CaLa2Si2 (P4/mbm), Zn substituting for Si, 1 in 12 by DFT-PBEsol => substitutional energy 1.4 eV
(110) GaInSb2 surface (Pmc2_1, orthorhombic), film 15.4 angstroms in thickness by DFT-HSE06 => theoretical band-gap energy 1.0 eV; vs experimental value: bulk Ga0.5In0.5Sb (alloy, F-43m): band gap = 0.34 eV
CaLaSe2 (I41/amd), (001) surface, 11.9 Å film by DFT-HSE06 => theoretical band-gap energy 0.0 eV
AuCu3In (Imma), (001) surface, 12.7 Å film by DFT (LDA) => vacuum work function 4.5 eV
(010) InCu3Ag2 surface (Cm, monoclinic), film 4.6 angstroms in thickness by DFT-PBEsol => average nearest-neighbor distance ⟨dNN⟩ 2.532 Å, z_max − z_min of the slab's atomic positions 4.122 Å, closest atom–atom distance 2.414 Å
Sn4Pd2Sb (R-3m, rhombohedral), neutral Sn vacancy (4-fold site), 28 atoms/cell by DFT-PBEsol => DOS within ~0.4 eV of EF 0.451 states/eV per atom
NiCoMo2 (I4/mmm, tetragonal), neutral Mo on the Co site, 32 atoms/cell by DFT-r2SCAN (remark: doubtful) => net magnetic moment of the simulation cell (spin only) 7.355 Bohr magnetons
(100) Co7V3 surface (C2/m, monoclinic), film 12.4 angstroms in thickness by r²SCAN+rVV10 (remark: doubtful) => DOS within ~0.2 eV of EF 0.682 states/eV per atom, spin polarisation of the electronic states near the Fermi level -54.44 %, largest local spin magnetic moment μ_spin 1.861 Bohr magnetons
ZrSe2Br2 (C2/m, monoclinic), neutral Se interstitial, 30 atoms/cell by HSE06+D3(BJ) => theoretical largest spacing between adjacent energy levels near the Fermi level 1.721 eV, theoretical energy gap between occupied and unoccupied states 1.721 eV
(100) Pd3Pt2Fe4 surface (C2/m, monoclinic), film 8.0 angstroms in thickness by DFT-r2SCAN => surface energy per unit area 2.1 J/m2
Sb3AsTe3 (C2/m, monoclinic), neutral Sb vacancy (site 1 of 3), 42 atoms/cell by r²SCAN+D3(BJ) => DOS within ~0.4 eV of EF 0.217 states/eV per atom
HfPd3 (R-3m) by DFT-HSE06 (remark: doubtful: it includes the strain energy of another functional's geometry) => ΔEf -1.0 eV/atom; vs experimental value: HfPd3 (P63/mmc): formation enthalpy = -354 kJ/mol (powder, direct synthesis calorimetry)
SnAg2Te3 (Fdd2, orthorhombic) by DFT-PBEsol => lowest q = 0 optical phonon frequency ν_opt (minus sign if imaginary) 19.69 cm^-1
(001) PtRuTa2 surface (C2/m, monoclinic), film 14.5 angstroms in thickness by HISS+SOC => vacuum work function 4.4 eV
(110) Ni8Hf surface (I4/mmm, tetragonal), film 10.7 angstroms in thickness by vdW-DF-C09 => DOS within ~0.2 eV of EF 1.525 states/eV per atom, spin polarisation of the electronic states near the Fermi level -51.23 %, largest local spin magnetic moment μ_spin 0.373 Bohr magnetons
HfInAgS4 (Imma, orthorhombic), neutral Ag on the Hf site, 56 atoms/cell by DFT-HSE06 => theoretical largest spacing between adjacent energy levels near the Fermi level 0.996 eV, theoretical energy gap between occupied and unoccupied states 0.428 eV, net magnetic moment of the simulation cell (spin only) 1 Bohr magnetons, largest local spin magnetic moment μ_spin 0.214 Bohr magnetons
CuAg4, thin film exposing the (0001) face, approximately 11 Å thick, {111} in cubic notation by PBEsol+D3 => vacuum work function 4.7 eV
TaLuN2O (Pmc2_1, orthorhombic), neutral N vacancy (site 1 of 3), supercell size: 40 atoms, reference: pure elements by DFT-PBEsol => E_f 3.3 eV
VGa3O7 (R3m, rhombohedral), Cd replacing Ga, 1 out of 9 by WC (remark: doubtful: it includes the strain energy of another functional's geometry) => substitutional energy 3.8 eV
TaCa2Na3O6 (Fddd, orthorhombic), Cl replacing O (site 1 of 2), 1 out of 12 by DFT-HSE06 (remark: doubtful: differences from other cells or methods may come from unequal k-meshes, smearings or other settings) => largest local spin magnetic moment μ_spin 0.439 Bohr magnetons
CuGeAsS (R3m) by SevenNet-0 (machine-learned potential) => B0 57 GPa
KNa3O2 (Imma) by DFT-PBEsol => V/N 18 A^3/atom
AlScN2 (C2/m, monoclinic), P replacing N (site 1 of 4), 1 out of 16 by DFT-HSE06 => theoretical largest spacing between adjacent energy levels near the Fermi level 1.628 eV, theoretical energy gap between occupied and unoccupied states 1.628 eV
Al3NiSr3Ge2 (P31m, trigonal), neutral Al vacancy, supercell size: 27 atoms, reference: pure elements by rev-vdW-DF2 => E_f 1.2 eV